Computed values

| compound | symmetry | system | lab value | method | remark | formation energy per atom [eV/atom] |
|---|---|---|---|---|---|---|
| rhombohedral Mn<sub>3</sub>Ru<sub>4</sub>Zn | R-3m | - | - | PET-OMat-S (machine-learned potential) | - | 0.00 |
| rhombohedral RbPdF<sub>6</sub> | R-3m | - | - | optPBE-vdW | - | -1.77 |
| tetragonal Fe<sub>4</sub>IrCuGe<sub>2</sub> | P-4m2 | - | - | DFT-HSE06 | doubtful: it includes the strain energy of another functional's geometry | 0.00 |
| monoclinic MgHgZn<sub>2</sub>Se<sub>2</sub>S<sub>2</sub> | Cm | - | - | PET-OMat-S+D3(BJ) (machine-learned potential) | - | -0.74 |
| BaLuAuS2Te | Cmcm | - | - | DFT-PBEsol | - | -1.41 |
| orthorhombic Hg<sub>4</sub>ZnSe<sub>4</sub>Te | Imm2 | - | - | optPBE-vdW | - | -0.19 |
| tetragonal Ru<sub>3</sub>Ag<sub>2</sub>NiAl<sub>2</sub> | P4/mmm | - | - | PET-OMat-S (machine-learned potential) | - | 0.07 |
| cubic titanium disulfide | Pa-3 | - | TiS2 (A (low-temperature solid), P-3m1): formation enthalpy -407.1 kJ/mol, or -1.4064 eV/atom (298 K) | DFT (LDA) | - | -1.19 |
| Hf5Ru | P4/mmm | - | - | DFT-r2SCAN | - | -0.23 |
| tetragonal Fe<sub>2</sub>CuAl<sub>2</sub>Ga | I4/mmm | - | - | DFT-PBEsol | - | -0.27 |
| trigonal In<sub>4</sub>Al<sub>2</sub>N<sub>3</sub>As<sub>3</sub> | P3m1 | - | - | PET-OMat-S (machine-learned potential) | - | -0.07 |
| Mn2Fe3Pd2Ni3 | P4/mmm | - | - | PET-OMat-S (machine-learned potential) | - | -0.04 |
| tetragonal potassium niobate | - | - | KNbO3 (orthorhombic perovskite, Amm2): formation enthalpy -1336 kJ/mol, or -2.769 eV/atom (powder, 298 K, oxide melt solution calorimetry with thermochemical cycle) | rSCAN | doubtful: it includes the strain energy of another functional's geometry | -2.80 |
| cubic Rb<sub>2</sub>NbCl<sub>6</sub> | Fm-3m | - | formation enthalpy -1619 kJ/mol | rSCAN | - | -1.89 |
| tetragonal Ag<sub>3</sub>BiSe<sub>4</sub> | I-42m | - | - | vdW-DF-cx | doubtful: it includes the strain energy of another functional's geometry | 0.05 |
| 75R-silicon carbide | R3m | - | SiC (phase not stated): formation enthalpy -65.3 kJ/mol (298 K, marked uncertain) | PET-OMAD-S (machine-learned potential) | - | -0.27 |
| trigonal HfZrSiSe<sub>6</sub> | P3m1 | - | - | PET-OMat-S (machine-learned potential) | - | -0.57 |
| orthorhombic Al<sub>3</sub>In<sub>3</sub>P<sub>2</sub>N<sub>3</sub>Sb | Pmm2 | - | - | PET-OMAD-S (machine-learned potential) | - | -0.23 |
| monoclinic InBiSb<sub>2</sub>S<sub>3</sub>Te<sub>3</sub> | Cm | ordered Cm structure with 100% unlike-atom pairs | - | SevenNet-0+D3(BJ) (machine-learned potential) | - | -0.31 |
| hexagonal SnZnTe<sub>2</sub> | P6<sub>3</sub>mc | - | - | r2SCAN+rVV10 | - | -0.28 |
| trigonal Ga<sub>5</sub>AlN<sub>2</sub>Sb<sub>4</sub> | P3m1 | - | - | PET-MAD-S 1.6 (machine-learned potential) | - | 0.10 |
| monoclinic Ag<sub>4</sub>SiCS<sub>6</sub> | Pm | - | - | DFT-PBEsol | - | -0.06 |
| cubic potassium hexafluorogermanate | Fm-3m | - | K2GeF6 (P-3m1): formation enthalpy -2603 kJ/mol (at 298 K, by solution calorimetry) | MS-B86bl | - | -2.64 |
| tetragonal In<sub>3</sub>P<sub>2</sub>As | P-4m2 | ordered P-4m2 structure with 22% unlike-atom pairs | - | PET-OMAD-S (machine-learned potential) | - | -0.20 |
| monoclinic BaCuBiS<sub>3</sub> | P2<sub>1</sub>/m | - | - | DFT-r2SCAN | - | -1.09 |
| Ag2ZnGeS4 | I-42m | - | Ag2ZnGeS4 (phase not stated): formation enthalpy -448.9 kJ/mol (298.15 K, from equilibrium with GeS, Ge and ZnS, extrapolated from about 500 K, EMF of galvanic cells) | DFT (LDA) | doubtful: it includes the strain energy of another functional's geometry | -0.41 |
| Nb6MoPd | I4/mmm | - | - | SOGGA | doubtful: it includes the strain energy of another functional's geometry | -0.08 |
| Cu2Cr3VS8 | R-3m | - | - | DFT-HSE06 | - | -0.90 |
| tetragonal Ag<sub>2</sub>CuTiSe<sub>4</sub> | I-4 | - | - | DFT-r2SCAN | - | -0.51 |
| CdZrO3 | Pnma | - | - | MACE-MPA-0 (machine-learned potential) | - | -2.54 |
| trigonal In<sub>7</sub>Bi<sub>2</sub> | P-31m | - | - | PET-MAD-S 1.6 (machine-learned potential) | - | 0.05 |
| trigonal CoPt | P-3m1 | - | CoPt (P4/mmm): formation enthalpy -25 kJ/mol (thermochemical compilation) | DFT (LDA) | doubtful: it includes the strain energy of another functional's geometry | 0.04 |